DFT results

compound, symmetry, system, experimental value, functional, remark, result
Y₄ClF₃, -, two-dimensional crystal, -, GGA-PBEsol, -, electron work function 3.48 eV
IrPtSi₂, "Pmn2₁, No. 31", "(1 0 0) surface, 3.5 Å thin film", -, rev-vdW-DF2, -, E_surf 1.72 J/m^2
gallium(III) phosphide (GaP), "R3̄m, No. 166", "neutral vacancy on the gallium sublattice (V(Ga)), gallium-rich, 28 atoms/cell", -, GGA-PBE, doubtful: it includes the strain energy of another functional's geometry, formation energy E_f 2.64 eV
GaAl₃N₄, "C222, No. 21", "neutral vacancy on the nitrogen sublattice (V(N)) (next to 2 Al and 2 Ga), -2.4% equibiaxial strain in (110) ∥ cubic {100}, supercell size: 32 atoms, pure elemental reservoirs", -, MACE-MPA-0 (machine-learned potential), -, formation energy E_f 3.92 eV
In₈TeSeS₆, "Cm, No. 8", -, -, WC, -, hole eff. mass (directional harmonic avg.) 0.810 mₑ
Pt₃Au, "Pm3̄m, No. 221", -, -, GGA-PBE, -, bulk elastic modulus 219 GPa
Si₂COS, "Cc, No. 9", -, -, GGA-PBEsol, -, shortest interatomic distance d_min 1.639 Å
K2PtH6, Fm-3m, "neutral K vacancy, 36-atom cell", -, AM05, -, net spin magnetic moment per cell 1 μ_B; maximum site-projected spin moment 0.042 μ_B
CoNiSi₄, "R3̄m, No. 166", "(101̄0) surface, 5.4 Å thin film", -, GGA-PBEsol, -, E_surf 2.01 J/m^2
ZrTaS₄, -, two-dimensional crystal, -, GGA-PBEsol, -, electron work function 5.26 eV
HfSiC₂, "P3m1, No. 156", "substitutional nitrogen on the carbon site (N(C)) (next to 1 Hf and 3 Si), 1 in every 18 substituted", -, MACE-MPA-0 (machine-learned potential), doubtful: it relaxed to a cell whose proportions differ from the given one's by over 8%, ΔE_sub -1.61 eV
roquesite (copper indium disulfide), -, "(1 1 0) surface, 3.9 Å thin film", CuInS2 (I-42d): ionisation energy = 5.05 eV, GGA-PBE, -, VBM depth below vacuum 5.43 eV
wurtzite GaAs, P63mc, "(11-20) surface, 4.1 Å film", "GaAs (F-43m): surface energy = 0.76 J/m² (single crystal, (110) face, double cantilever beam)", GGA-PBE, -, E_surf 0.41 J/m^2
MoCrAl, I4mm, "(110) surface, 11.0 Å film", -, GGA-PBE, doubtful, E_surf 2.15 J/m^2
Ge₃Si₃N₈, "Pm, No. 6", "substitutional aluminum on the germanium site (Al(Ge)) (site 3 of 3), Al doping level: 8.33%", -, GGA-PBE, -, a 7.889 Å; cell length b 3.013 Å; lattice parameter c 7.903 Å; ⟨d⟩ from the doped site to its 4 NNs 1.840 Å; volumetric strain based on volume per atom 0.126 %
In₂GaAlSb₄, "I4̄2m, No. 121", -, -, PET-MAD-S 1.6 (machine-learned potential), -, polycrystalline shear modulus in the Voigt-Reuss-Hill approximation 23.18 GPa; Young's modulus (Voigt–Reuss–Hill average) 59.36 GPa; C11 65.71 GPa; C12 34.65 GPa; C13 34.74 GPa; C33 65.46 GPa
W2Te3S, Cm, "sheet, 2 layers", -, HSE06@PBE, doubtful, VBM depth below vacuum 4.84 eV
LuN, Fm-3m, -, volume = 13.53 Å³/atom (diffraction), RPBE, -, volume per atom 13.9 A^3/atom
In₃PSb₂, "P3m1, No. 156", -, -, GGA-PBEsol, -, lowest q = 0 optical phonon frequency ν_opt (minus sign if imaginary) 31.34 cm^-1
fluorite-type lanthanum dihydride, "Fm3̄m, No. 225", "(3 1 1) surface, 10.1 Å thin film", -, MACE-MPA-0 (machine-learned potential), -, E_surf 1.13 J/m^2
Zr₃Ti₂Si₃, "P6₃/mcm, No. 193", -, -, BLYP, -, electronic DOS in a window of about ±0.4 eV centered on the Fermi energy 0.618 states/eV per atom
pseudobrookite-type trititanium pentaoxide, -, "(0 0 1) surface, 14.9 Å thin film", -, r²SCAN, doubtful, electron work function 3.06 eV
Ba₂Sn, "Pnma, No. 62", "(0 1 0) surface, 5.7 Å thin film", -, GGA-PBE, -, E_surf 0.34 J/m^2
SrPbGe₂O₆, "P4/mmm, No. 123", -, -, GGA-PBEsol, -, calculated band gap 0.00 eV
aluminium nitride (AlN), "F4̄3m, No. 216", "(1 1 0) surface, 10.8 Å thin film", "bulk AlN (zincblende, F-43m): band gap = 5.4 eV (0 K)", GGA-PBEsol, -, calculated band gap 2.56 eV
yttrium oxide chloride (YOCl), "P4/nmm, No. 129", "substitutional sulfur on the chlorine site (S(Cl)), biaxial ε∥ = -1.5% on (001), doping level 1/8", -, MACE-MPA-0 (machine-learned potential), doubtful: it relaxed to a cell whose proportions differ from the given one's by over 8%, ΔE_sub 1.53 eV
MgZnO₂, "C2/m, No. 12", "neutral vacancy on the zinc sublattice (V(Zn)), 48-site supercell, all Δμ = 0 relative to the elemental phases", -, PET-OMat-S (machine-learned potential), -, formation energy E_f 3.99 eV
Ba2ReGeO6, P-3m1, -, -, GGA-PBEsol, -, calculated band gap 0.00 eV
LiLaVO₄, "P4/nmm, No. 129", "(1 0 0) surface, 7.6 Å thin film", -, HSE03, -, magnetic moment 0.14 μB per atom
MgO, Fm-3m, "(110) surface, 4.5 Å film", MgO (Fm-3m): ionisation energy = 6.7 eV (MIES), GGA-PBEsol, -, VBM depth below vacuum 4.47 eV
InGaAs₂, "Amm2, No. 38", "substitutional mercury on the gallium site (Hg(Ga)) (site 1 of 2), 1 in every 8 substituted", -, r²SCAN, -, calculated E_LUMO − E_HOMO 0.000 eV
ThSbTe, "P4/nmm, No. 129", "substitutional lanthanum on the thorium site (La(Th)), 1 in every 8 substituted", -, r²SCAN, -, ΔE_sub -1.16 eV